PBEsol gives the copper silver bismuth oxide CuAgBiO4 (P-1) an E_f of -0.7 eV/atom.

rVV10 gives ZrPtS3Te (P3m1) an E_f of -1.0 eV/atom.

AM05 predicts that Sr6Sb3O2 (I4/mmm) (remark: doubtful: it includes the strain energy of another functional's geometry) has an E_f of -1.7 eV/atom.

HSE06 predicts that ordered Mg0.5Zn0.125Cd0.375S (P1) has an E_f of -1.2 eV/atom.

LDA predicts that the La-Ir-Au-Ga compound LaIrAuGa2 (P4/nmm) (remark: doubtful: it includes the strain energy of another functional's geometry) has an E_f of -0.7 eV/atom.

r2SCAN+rVV10 gives the Ti-W compound TiW4 (I4/m) an E_f of -0.1 eV/atom.

PBEsol predicts that MoRu3Ni2 (Amm2) has an E_f of 0.0 eV/atom.

HSE06 gives LuB2C (Pbam) (remark: doubtful: it includes the strain energy of another functional's geometry) an E_f of -0.6 eV/atom.

PBEsol predicts that the barium indium phosphide BaInP (P4/nmm) has an E_f of -0.7 eV/atom.

PET-OMat-S (machine-learned potential) predicts that MnFeCo3PtNi2 (P2/m) has an E_f of -0.1 eV/atom.

r2SCAN gives the yttrium tantalum iridium antimonide YTaIr2Sb2 (Pmn21) an E_f of -0.9 eV/atom.

rVV10 gives the rubidium lanthanum thallium bromide RbLaTl2Br6 (R3) (remark: doubtful: it relaxed to a cell whose proportions differ from the given one's by over 8%) an E_f of -1.7 eV/atom.

MACE-MPA-0 (machine-learned potential) predicts that the Nb-Co-Rh compound Nb3CoRh2 (C2/m) has an E_f of -0.3 eV/atom.

PBEsol predicts that the strontium nickel copper phosphide Sr2NiCuP2 (P-6m2) has an E_f of -0.9 eV/atom.

HSE06 gives monoclinic ZnAs2 (remark: doubtful: it includes the strain energy of another functional's geometry) an E_f of -0.2 eV/atom. When it is measured, the formation enthalpy is -10 kcal/mol, or -0.145 eV/atom (298 K).

r2SCAN gives SnGePb3Si3 (Cm) an E_f of 0.3 eV/atom.

r2SCAN gives the La-Cu-Sn compound La2CuSn6 (Amm2) an E_f of -0.5 eV/atom.

r2SCAN+rVV10 gives SrBaCdPbTe4 (P-1) (remark: doubtful: it includes the strain energy of another functional's geometry) an E_f of -1.2 eV/atom.

PET-OMAD-S (machine-learned potential) predicts that the Pd-In compound Pd2In (Pnma) has an E_f of -0.5 eV/atom. Experimentally, it has a formation enthalpy of -181.2 kJ/mol (powder, 320 K, liquid-tin solution calorimetry).

r2SCAN predicts that Cs2K2Zn4SbP3 (Cm) has an E_f of -0.5 eV/atom.

SevenNet-0 (machine-learned potential) predicts that the platinum palladium germanide Pt2PdGe4 (R-3m) has an E_f of -0.4 eV/atom.

PBEsol predicts that CoCu2Al3 (P3m1) has an E_f of -0.1 eV/atom.

HSE06+D3(BJ) gives In2Ga4Te3S3 (Cm) (remark: doubtful: it includes the strain energy of another functional's geometry) an E_f of -0.5 eV/atom.

r2SCAN+rVV10 predicts that La2SiO5 (P21/c) (remark: doubtful: it includes the strain energy of another functional's geometry) has an E_f of -3.7 eV/atom.